Calculated properties

rev-vdW-DF2 run on WSe2 (space group P-6m2), under 8 GPa finished: harmonic mean of the directional hole effective masses = 1.150 m_0 [measured: WSe2 (2H (Bernal-stacked) bilayer, P63/mmc): hole mass 0.38 m_e (few layers, 2 layers, scanning SET compressibility)]
optB88-vdW run on C6H4BrNO3 (space group P21/c) finished: harmonic mean of the directional hole effective masses = 1.719 m_0
r2SCAN+D3(BJ) run on β-TeO2 finished: harmonic mean of the directional hole effective masses = 0.901 m_0
r2SCAN+rVV10 run on Ge4Se3Te (space group Pm), +1.6% strain along [010], no Poisson relaxation finished: harmonic mean of the directional hole effective masses = 0.404 m_0, total energy per atom referenced to zero strain = 1.506 meV per atom, uniaxial stress (+ tensile, − compressive) = 1.316 GPa